First-principles data

BiAs3Sb4Se6Te6 (Pm, No. 6) / PBE+D3(BJ) / ΔH_f -0.15 eV atom⁻¹
VCrAs2 (Pmc2_1, No. 26) / MACE-MPA-0 (machine-learned potential) / ΔH_f -0.33 eV atom⁻¹
ordered Cd0.5Hg0.5Te (P3m1, No. 156) / PBEsol / ΔH_f -0.26 eV atom⁻¹
TiSi (Cmmm) / SevenNet-l3i5 (machine-learned potential) / ΔH_f -0.56 eV atom⁻¹ [experiment: TiSi (orthorhombic, Pnma): formation enthalpy -39.2 kcal/mol]
MnNiCo2Pd12 (I4/mmm, No. 139) / SevenNet-l3i5 (machine-learned potential) / ΔH_f -0.02 eV atom⁻¹
cobalt monosilicide (Pnma, No. 62) / rSCAN (remark: doubtful: it includes the strain energy of another functional's geometry) / ΔH_f -0.39 eV atom⁻¹ [experiment: CoSi (P213): formation enthalpy -95.9 kJ/mol (298 K)]
SrAl2Si2 (P-3m1, No. 164) / PET-OMAD-S (machine-learned potential) / ΔH_f -0.30 eV atom⁻¹
Ni3AgIn8 (P422, No. 89) / PBEsol (remark: doubtful: it includes the strain energy of another functional's geometry) / ΔH_f -0.10 eV atom⁻¹
HfNbMo2Co4Si4 (Pm) / WC (remark: doubtful: it includes the strain energy of another functional's geometry) / ΔH_f -0.68 eV atom⁻¹
NaInSe2 (R-3m, No. 166) / vdW-DF (remark: doubtful: it includes the strain energy of another functional's geometry) / ΔH_f -0.85 eV atom⁻¹
Ge2Si (P3m1, No. 156) / r2SCAN (remark: doubtful: it includes the strain energy of another functional's geometry) / ΔH_f 0.02 eV atom⁻¹
La2Ru6Si3Ge (P-6m2) / optB88-vdW (remark: doubtful: it includes the strain energy of another functional's geometry) / ΔH_f -0.45 eV atom⁻¹
marcasite-type RuSb2 (Pnnm) / PBEsol / ΔH_f -0.26 eV atom⁻¹ [experiment: formation enthalpy -50.39 kJ/mol, or -0.1741 eV/atom (powder, high-temperature direct synthesis calorimetry)]
Co4HfZrSi4 (Cmmm) / MACE-MPA-0 (machine-learned potential) / ΔH_f -0.79 eV atom⁻¹
YAuH2O4 (Pm, No. 6) / r2SCAN (remark: doubtful: it includes the strain energy of another functional's geometry) / ΔH_f -1.50 eV atom⁻¹
MgSnZn4O6 (Cm, No. 8) / PBE+D3(BJ) (remark: doubtful: it includes the strain energy of another functional's geometry) / ΔH_f -1.52 eV atom⁻¹
CsAu3S2 (P-3m1, No. 164) / PET-OMat-S (machine-learned potential) / ΔH_f -0.54 eV atom⁻¹
Sn4S3Se3Te2 (Pm) / PBEsol / ΔH_f -0.30 eV atom⁻¹
ditantalum pentoxide (Pmmn, No. 59) / PBE / ΔH_f -2.85 eV atom⁻¹ [experiment: Ta2O5 (phase not stated): formation enthalpy -486 kcal/mol (298 K)]
OsFe3B4 (Pm, No. 6) / PBE / ΔH_f -0.26 eV atom⁻¹
CaAsP2 (C2/m) / PET-OMAD-S (machine-learned potential) / ΔH_f -0.62 eV atom⁻¹
Ta6CN2 (P312, No. 149) / PBEsol / ΔH_f -0.94 eV atom⁻¹
Co2NiSi6 (Immm, No. 71) / PBE / ΔH_f -0.46 eV atom⁻¹
La2PdPt3Ga3Al3 (P3m1) / PBEsol / ΔH_f -0.90 eV atom⁻¹